We ran BLYP on a nanosheet of TiSTe (remark: doubtful) and found that its electron affinity χ is 4.66 eV. We ran PBEsol+U on Cd<sub>4</sub>Mg<sub>2</sub>S<sub>3</sub>Se<sub>3</sub> (P3m1) and found that its directional harmonic mean hole mass ⟨1/m<sub>h</sub>*⟩⁻¹ is 0.385 m0. When B2 AgCd is calculated with MS2, the cell volume per atom is 18.1 Å^3/atom. Experimentally, AgCd (Pm-3m) has a volume of 18.46 Å³/atom (diffraction). When RuMnO<sub>4</sub> (Cmmm) is calculated with RPBE (remark: doubtful), the cell volume per atom is 10.4 Å^3/atom. We ran GGA-PBE on SbNiO3 (P4mm) and found that its D(E) averaged from about 0.2 eV below to about 0.2 eV above E<sub>F</sub> is 0.410 states/eV per atom. When Mg<sub>3</sub>CTe (Pm-3m) is calculated with SevenNet-l3i5 (machine-learned potential), the cell volume per atom is 18.2 Å^3/atom. When AlGaZnO<sub>4</sub> (R3m) is calculated with GGA-PBE, the calculated direct band gap is 2.078 eV. When GdP (Fm-3m) is calculated with GGA-PBEsol, the calculated energy band gap is 0.00 eV. We ran GGA-PBE on monoclinic BaBiO<sub>3</sub> (C2/m) (+1.2% biaxial strain in the (010) plane) and found that its calculated energy band gap is 0.16 eV. When Li<sub>6</sub>S<sub>2</sub>HI (C2) (-1.5% biaxial strain in the (001) plane) is calculated with MACE-MPA-0 (machine-learned potential), the cell volume per atom is 18.1 Å^3/atom. When BaSrTi2O6 (R3m) (-2% biaxial strain in the (0001) plane) is calculated with GGA-PBEsol, the calculated direct band gap is 1.897 eV. As measured, BaSrTi2O6 (alloy, Pm-3m) has a smallest direct gap of 3.96 eV (film, optical transmittance). We ran rSCAN on Ta3Al3C5 (P63/mmc) and found that its calculated energy band gap is 0.00 eV.